mBEEF gives CaAuAs in P4/nmm a calculated E_gap of 0.00 eV.

HISS gives Au2GaPb2 in Cmc21 (-2.25% uniaxial strain along [100]) a calculated E_gap of 0.00 eV.

B3LYP predicts that monoclinic ordered SnSe0.5Te0.5 in Cm, No. 8 (-0.5% uniaxial strain along [100]) has a calculated E_gap of 1.24 eV.

DFT-PBEsol gives tetragonal Fe1 Ru1 Ta4 V2 in P4/mmm, No. 123 a calculated E_gap of 0.00 eV.

DD-r²SCANH gives LaTaO4 in Pbca (-1.2% biaxial strain in the (001) plane) a calculated E_gap of 4.93 eV.

B3LYP predicts that trigonal Al1 Fe1 H6 Na1 in P312, No. 149 (+1.5% biaxial strain in the (0001) plane) has a calculated E_gap of 3.44 eV.

SCAN+rVV10 predicts that cubic Ba2 Gd1 O6 Sb1 in Fm-3m, No. 225 has a calculated E_gap of 4.40 eV. As measured, it has a band gap of 4.46 eV (UV-Vis reflectance).

rev-vdW-DF2 predicts that trigonal Mo2 Nb1 S3 Se3 in P3m1, No. 156 (+0.5% uniaxial strain along [1-100]) has a calculated E_gap of 0.00 eV.